- C16H18O2 (P21/c): r2SCAN+rVV10 volume 8.5 A^3/atom
- Mg6Pd2Au (P-3m1): DFT-r2SCAN volume 18.0 A^3/atom
- HgAs2 (P21/c): r2SCAN+rVV10 volume 26.4 A^3/atom
- monoclinic Co4Al13 (C2/m): DFT-r2SCAN volume 14.0 A^3/atom [experimental value: Co4Al13 (Pmn21): volume = 14.27 Å³/atom (diffraction)]
- Y3GaSe2 (Immm): DFT-r2SCAN volume 24.7 A^3/atom
- Cs2Zn3PuF12 (C2/m): r2SCAN+U volume 17.2 A^3/atom
- SrCaSn (P21/m): DFT-r2SCAN volume 35.2 A^3/atom [experimental value: SrCaSn (Pnma): volume = 35.12 Å³/atom (diffraction)]
- BaLaMg2Ni (P4/mmm): DFT-r2SCAN volume 29.2 A^3/atom
- V3CrMn (Cmcm): DFT-r2SCAN volume 12.5 A^3/atom
- Han purple (BaCuSi2O6) (I41/acd): r2SCAN+U volume 14.0 A^3/atom [experimental value: volume = 14.07 Å³/atom (293 K, diffraction)]
- SrLaPd2 (Amm2): DFT-r2SCAN volume 26.4 A^3/atom
- Fr4Rb3F8 (C2/m): DFT-r2SCAN volume 28.1 A^3/atom
- K2TlPuCl6 (P21/c): r2SCAN+U volume 32.6 A^3/atom
- Ba12SrAu7 (R-3): DFT-r2SCAN volume 47.6 A^3/atom
- Cu14Sc14O37 (P1): DFT-r2SCAN volume 11.5 A^3/atom
- Ca2YSe3 (Immm): r2SCAN+rVV10 volume 24.7 A^3/atom
- Sc4Pd15In (P4/mmm): DFT-r2SCAN volume 15.8 A^3/atom
- KCa2TcN4 (Pmn21): DFT-r2SCAN volume 17.3 A^3/atom
- VFeNiPt (I-4m2): DFT-r2SCAN volume 12.8 A^3/atom
- MoNiRu (P21/m): DFT-r2SCAN volume 13.2 A^3/atom
- Ho2CuB4O10 (P21/c): r2SCAN+U volume 9.0 A^3/atom [experimental value: volume = 9.08 Å³/atom (diffraction)]
- Ti2AlB2 (Cmmm): DFT-r2SCAN volume 11.3 A^3/atom
- KEu2Br6 (P-31m): r2SCAN+rVV10 volume 37.0 A^3/atom
- Pd6CuAl2 (Fmmm): DFT-r2SCAN volume 14.1 A^3/atom
- BaSnB12 (Fm-3m): DFT-r2SCAN volume 10.8 A^3/atom
- Mg2Ga2Te5 (P-3m1): r2SCAN+rVV10 volume 29.7 A^3/atom
- tungsten(III) chloride (P1): r2SCAN+U+rVV10 volume 23.2 A^3/atom
- MoNi6Zn (P4/mmm): DFT-r2SCAN volume 11.2 A^3/atom
- ScTi3Pd6 (P21/m): DFT-r2SCAN volume 15.6 A^3/atom
- BaCa2SnBr8 (P2/m): r2SCAN+rVV10 volume 35.2 A^3/atom
- Y2CuZn2 (C2/m): DFT-r2SCAN volume 20.5 A^3/atom
- LiAl5Se8 (P-42m): r2SCAN+rVV10 volume 24.1 A^3/atom